DFT results

With r2SCAN+U+rVV10, we obtain for MnRb2Br2Cl2 (space group Immm, orthorhombic) a theoretical energy gap of 3.99 eV.
Calculations on CuSc7S5 (space group Cmcm) with r2SCAN meta-GGA yield a theoretical energy gap of 0.00 eV.
Calculations on Pt4RhMn3 (space group Cmmm, orthorhombic) with r2SCAN meta-GGA yield a theoretical energy gap of 0.00 eV.
With r2SCAN meta-GGA, we obtain for AlPd6La2B (space group R-3m, rhombohedral) a theoretical energy gap of 0.00 eV.
Calculations on Ba2Cu3ScO6 (space group P4/mmm) with HSE06 hybrid DFT yield a theoretical energy gap of 2.50 eV.
Calculations on C10H14O3S2 (space group P21, monoclinic) with HSE06 hybrid DFT yield a theoretical energy gap of 3.63 eV.
With r2SCAN+rVV10, we obtain for KH2SI (space group Pmma, orthorhombic) a theoretical energy gap of 4.39 eV.
With HSE06 hybrid DFT, we obtain for ZnNa3K3F8 (space group R-3m, rhombohedral) a theoretical energy gap of 7.16 eV.
Calculations on Pt14PdRu (space group P4/mmm, tetragonal) with r2SCAN meta-GGA yield a theoretical energy gap of 0.00 eV.
With HSE06 hybrid DFT, we obtain for KMgScS3 (space group P21/m) a theoretical energy gap of 3.26 eV.
With HSE06 hybrid DFT, we obtain for V2Bi4O11 (space group C2, monoclinic) a theoretical energy gap of 2.70 eV.
Calculations on quadruple perovskite PrCu3Mn4O12 (space group Im-3) with HSE06 hybrid DFT (remark: 4f levels left out) yield a theoretical energy gap of 0.00 eV.
When ScCuS2 (P3m1) is measured, the band gap is 2.05 eV (powder, diffuse reflection spectroscopy). With HSE06 hybrid DFT, we obtain for ScCuS2 (space group P2/m, monoclinic) a theoretical energy gap of 1.66 eV.
Calculations on AlRuFeCr (space group Imm2, orthorhombic) with r2SCAN meta-GGA yield a theoretical energy gap of 0.00 eV.
Calculations on C14H20Se4 (space group P21/c, monoclinic) with HSE06 hybrid DFT yield a theoretical energy gap of 4.11 eV.
Calculations on LaLiNa2I6 (space group R3, rhombohedral) with r2SCAN+rVV10 yield a theoretical energy gap of 3.55 eV.
Calculations on InZnAg14 (space group Amm2, orthorhombic) with r2SCAN meta-GGA yield a theoretical energy gap of 0.00 eV.
Calculations on PaHo2Cs2S6 (space group C2/m, monoclinic) with HSE06 hybrid DFT (remark: 4f levels left out) yield a theoretical energy gap of 1.95 eV.
Calculations on Mg2AsN3 (space group Cmc21) with HSE06 hybrid DFT yield a theoretical energy gap of 4.10 eV.
With HSE06 hybrid DFT, we obtain for C11H9Cl2NO6 (space group P-1) a theoretical energy gap of 2.29 eV.
Calculations on RbTl3I4 (space group Cmmm) with r2SCAN+rVV10 yield a theoretical energy gap of 2.59 eV.
Calculations on KCs2BO3 (space group C2, monoclinic) with HSE06 hybrid DFT yield a theoretical energy gap of 4.03 eV.
With HSE06 hybrid DFT, we obtain for HfNi2K2Se4 (space group P-1, triclinic) a theoretical energy gap of 0.76 eV.
Calculations on C8H12CuN2O8S2 (space group P21/c) with r2SCAN+rVV10 yield a theoretical energy gap of 1.86 eV.